Simulation summary

MgNi2O3 (C2/c) was studied in MACE-MPA-0 (machine-learned potential) (remark: not the ground state), where its bulk modulus equals 162 GPa.
Within LC-ωPBE, Ti2RuNiBi2 (I-42d) is found to have a bulk modulus of 168 GPa.
Ta4CrC4 (I4/m) was studied in MACE-MPA-0 (machine-learned potential), where its bulk modulus equals 256 GPa.
Within HSE06, Ba2PtCu (R3m) is found to have a bulk modulus of 18 GPa.
Rb2InH5 (P4/mmm) (constrained to the K2InH5 lattice) was studied in r2SCAN, where its bulk modulus equals 26 GPa.
As measured, Te (P3121) has a bulk modulus of 23 GPa (298 K). Within r2SCAN, tellurium (Pm-3m) is found to have a bulk modulus of 55 GPa.
NbTaIr6 (P-6m2) was studied in PET-OMAD-S (machine-learned potential), where its bulk modulus equals 328 GPa.
HfPt6Ag (Cmmm) (Cmmm order) was studied in MACE-MPA-0 (machine-learned potential), where its bulk modulus equals 203 GPa.
Pt2Te (P63/mmc) was studied in PBEsol, where its bulk modulus equals 172 GPa.
Within MACE-MPA-0 (machine-learned potential), PbHgS2 (C2/m) is found to have a bulk modulus of 55 GPa.
Co2RhAl4 (R-3m) was studied in PET-OMat-S (machine-learned potential), where its bulk modulus equals 143 GPa.
ZrTiCoIn (P4mm) was studied in PET-OMat-S (machine-learned potential), where its bulk modulus equals 114 GPa.
Within r2SCAN, Ba5As2OTe (P4/mmm) is found to have a bulk modulus of 37 GPa.
Experiment gives LaCrO3 (Pnma) a bulk modulus of 188 GPa (high-pressure neutron powder diffraction at room temperature). Within MACE-MPA-0 (machine-learned potential), LaCrO3 (Imma) is found to have a bulk modulus of 162 GPa.
Ti5MoCo4 (P4/mmm) was studied in SevenNet-0 (machine-learned potential), where its bulk modulus equals 174 GPa.
NaTi2PbO6 (C2/c) was studied in MACE-MPA-0 (machine-learned potential), where its bulk modulus equals 60 GPa.
Cs2ScBr5 (P4/mmm) was studied in PBEsol, where its bulk modulus equals 11 GPa.
Within PET-OMat-S (machine-learned potential), Mg3Cu3Bi4 (P-43m) is found to have a bulk modulus of 43 GPa.
Within PBEsol, MoCo5Si4 (P4/mmm) is found to have a bulk modulus of 250 GPa.
ZrMnRhGe (F-43m) was studied in PET-OMat-S+D3(BJ) (machine-learned potential), where its bulk modulus equals 194 GPa.
AsAt3 (R-3) was studied in vdW-DF2, where its bulk modulus equals 8 GPa.
Within LDA, CrCo4Ga3 (P4/mmm) is found to have a bulk modulus of 228 GPa.
Within PBEsol, Sc2Rh4CdAl (P4/mmm) (constrained to the Sc2Rh4TlAl lattice) is found to have a bulk modulus of 157 GPa.
Within PBEsol, Cs2KRbTe6 (Cm) is found to have a bulk modulus of 16 GPa.